Simulation summary

1. Bi8Al2CrSi9O36 (Pm, #6): r2SCAN shear modulus 41 GPa, modulus of elasticity 99 GPa
2. Pd4Pt2Au3Bi (Imm2, #44), (114)-oriented surface: r²SCAN+rVV10 surface energy σ 1.65 J m⁻²
3. Ca7Mg16BeF48 (Cm): r²SCAN0 calculated density 2.88 g cm⁻³
4. CePO4 (P6222): r²SCAN+U compression modulus 101 GPa [measured: CePO4 (P21/c): bulk modulus = 121 GPa (polycrystal)]
5. Ba2PaSb3 (C2/m): r²SCAN+rVV10 magnetic moment per atom 0.00 μB/atom
6. BaCu2Si (P63/mmc, #194), (11-20)-oriented surface: r2SCAN workfunction 2.79 eV
7. Y4Th2Zr3O14Br2F2 (P-3m1): r²SCAN+rVV10 calculated density 6.42 g cm⁻³, atomization energy per atom 7.22 eV atom⁻¹
8. Mg2Ir (I4/mmm, #139): revTPSS magnetic moment per atom 0.00 μB/atom